Calculated properties

Within r²SCAN, the (100) face of tetragonal CaY2As2 (P4/mbm) (7.8 Å film) is found to have a conduction band minimum below the vacuum level of 3.31 eV.
Si substituting for Ga in ScTaGa (P4/nmm) (1 in 8) was studied in GGA-PBEsol, where its substitution energy equals -0.71 eV.
Within WC, the (001) face of orthorhombic Ca2BN2F (Pnma) (5.0 Å film) is found to have a computed electronic band gap of 1.28 eV.
Within r²SCAN, the (010) face of orthorhombic TiSi (titanium monosilicide) (Cmcm) (14.0 Å film) is found to have a surface energy σ of 2.05 J/m2.
Within DFT-LDA, Br_S (site 2 of 6) in a sheet of W4MoS6Te4 (1 in 18) (remark: doubtful: it includes the strain energy of another functional's geometry) is found to have a substitution energy of 1.48 eV.
Within r²SCAN, a neutral S vacancy in Lu2O2S (P-3m1) (30-atom cell) is found to have a computed largest Eg near the Fermi energy of 1.601 eV and a computed highest occupied to lowest unoccupied eigenvalue gap of 1.061 eV. Experimentally, undoped Lu2O2S (P-3m1) has a band gap of 4.48 eV (powder, diffuse reflectance).
Neutral Te_Se (site 1 of 3) in trigonal Pt5S4Se3Te3 (P3m1) (45-atom cell, from the pure elements) was studied in PET-OMat-S (machine-learned potential) (remark: doubtful: it includes the strain energy of another functional's geometry), where its energy of formation equals 0.28 eV.
Within GGA-PBEsol, neutral V_Ge (site 1 of 3) in tetragonal Sr2PtNi3Ge4 (P-4m2) (30-atom cell) is found to have a DOS within ~0.4 eV of EF of 0.644 states/eV per atom.